B2 AgLa by optB86b-vdW → K0 56 GPa; vs measured: bulk modulus 48.9 GPa (270 K, from measured elastic constants)
CrAs (space group Pnma) by AM05 → K0 123 GPa
BaHo2CuO5 (space group Pnma) by r2SCAN0 → atomic volume 13.3 Å^3/atom; vs measured: volume 13.67 Å³/atom (diffraction)
rock-salt NaF (space group Fm-3m), on the r2SCAN structure by LAK → computed energy gap 7.10 eV; vs measured: band gap 11.5 eV
LuLa3Se6 (space group Pnnm, #58), r2SCAN+rVV10 optimized structure by HSE06 hybrid DFT → computed energy gap 1.03 eV; vs measured: band gap 1.26 eV (powder, diffuse reflectance)
Al11NaO17 (space group P63/mmc, #194) by AM05 → K0 156 GPa; vs measured: bulk modulus 150 GPa (β-Al2O3)
chalcopyrite AlCuTe2 by r2SCAN-L → atomic volume 27.4 Å^3/atom
La5Ge3 (space group P63/mcm, #193) by GGA-PBEsol → spin moment at the La site 0.00 μ_B
hcp Re (space group P63/mmc) by GGA-PBEsol → atomic volume 14.6 Å^3/atom; vs measured: volume 14.71 Å³/atom (diffraction)
red bronze KMo3O9 (space group C2/m) by r2SCAN+D4 → spin moment at the Mo site 0.00 μ_B
rock-salt CoO by DFT-LDA → ΔEf -0.80 eV per atom; vs measured: formation enthalpy -237.9 kJ/mol
L10 PtFe (space group P4/mmm, #123) by GGA-PBE → spin moment at the Fe site 2.98 μ_B; vs measured: ordered moment 2.8 μB (for Fe, by neutron diffraction, on a bulk sample)